Simulation summary

Within HSE06 hybrid DFT, orthorhombic Pd₃Cu₂Ge [#65] (-3% axial strain along [010] at fixed cross-section) is found to have a calculated VBM–CBM gap of 0.00 eV.
rock-salt PbTe (+0.75% uniaxial strain parallel to [110]) was studied in HSE06 hybrid DFT, where its calculated VBM–CBM gap equals 1.17 eV. As measured, unstrained PbTe (rock salt, Fm-3m) has a band gap of 0.19 eV (4 K, earlier experiment).
Within r2SCAN+rVV10, orthorhombic TaCu [#65] (constrained to the TaAl lattice) is found to have a calculated VBM–CBM gap of 0.00 eV.
Within GGA-PBEsol, trigonal K₂Rb₂SeSO₆ [#156] is found to have a calculated VBM–CBM gap of 4.27 eV.
triclinic LaIn₂AuO₆ [#2] was studied in GGA-PBEsol, where its calculated VBM–CBM gap equals 2.04 eV.
orthorhombic Bi₂WO₆ [#41] (at 8 GPa) was studied in r2SCAN meta-GGA (remark: doubtful: two programs disagree under PBEsol), where its calculated VBM–CBM gap equals 2.04 eV.
pyrite-type NiS₂ was studied in HSEsol, where its calculated VBM–CBM gap equals 0.00 eV. Experimentally, it has a band gap of 0.5 eV (cubic pyrite, optical spectroscopy).
Within HSE12, cubic Cs₂MgGeCl₆ [#225] is found to have a calculated VBM–CBM gap of 4.34 eV.
Within AM05, tetragonal Zr₂RuZn₂ [#139] is found to have a calculated VBM–CBM gap of 0.00 eV.
Within HSE06 hybrid DFT, orthorhombic BaNiRuGe₂ [#22] is found to have a calculated VBM–CBM gap of 0.00 eV.
Within SOGGA11, BaSrSi8O18 [P312] is found to have a calculated VBM–CBM gap of 5.58 eV.
trigonal BeCd₂Te₃ [#156] (ε_biax = -2.4% in the (0001) plane) was studied in mBEEF, where its calculated VBM–CBM gap equals 1.39 eV.
Ba6SSe3Te2 [C2/m] was studied in evGW0@r2SCAN, where its calculated VBM–CBM gap equals 3.02 eV.
GaSb was studied in GW (G₀W₀@r2SCAN), where its calculated VBM–CBM gap equals 0.86 eV. Experiment gives it a band gap of 0.75 eV (zincblende, 300 K, direct).
cubic CaHe₂TiF₆ [#225] (constrained to the CaHe₂ZrF₆ lattice) was studied in DD-RSH-CAM, where its calculated VBM–CBM gap equals 11.99 eV.
orthorhombic MgNi₂Sb [#71] was studied in HSE06 hybrid DFT, where its calculated VBM–CBM gap equals 0.00 eV.
Within MVS, triclinic AgCuCdSnSeS₃ [#1] (ε_biax = +1.5% in the (010) plane) is found to have a calculated VBM–CBM gap of 0.75 eV.
tetragonal La₂Zn₂AsSbO₂ [#99] was studied in r2SCANh, where its calculated VBM–CBM gap equals 1.06 eV.
Within HSE06 hybrid DFT, orthorhombic Mg₃V₂O₈ [#64] (ε_biax = +0.5% in the (001) plane) is found to have a calculated VBM–CBM gap of 5.08 eV. Experimentally, unstrained Mg3V2O8 (Cmce) has an optical gap of 3.85 eV (fundamental absorption boundary, optical absorption).
Within r2SCAN+D3(BJ), monoclinic As₄Se₄Br₃Cl [#8] (constrained to the Sb₄Se₄Br₃Cl lattice) is found to have a calculated VBM–CBM gap of 0.86 eV.
tetragonal Mg₃TiPd₄ [#123] was studied in HSE06 hybrid DFT, where its calculated VBM–CBM gap equals 0.00 eV.
monoclinic SrLi₂SiSSe₃ [#8] was studied in evGW@r2SCAN, where its calculated VBM–CBM gap equals 4.10 eV.
NaLiRaSnSe4 [I-4] (+2.4% uniaxial strain along [001]) was studied in AM05+SOC, where its calculated VBM–CBM gap equals 1.92 eV.
Within r2SCAN meta-GGA, NbNi2 [P6/mmm] (on the lattice of MoNi2) is found to have a calculated VBM–CBM gap of 0.00 eV.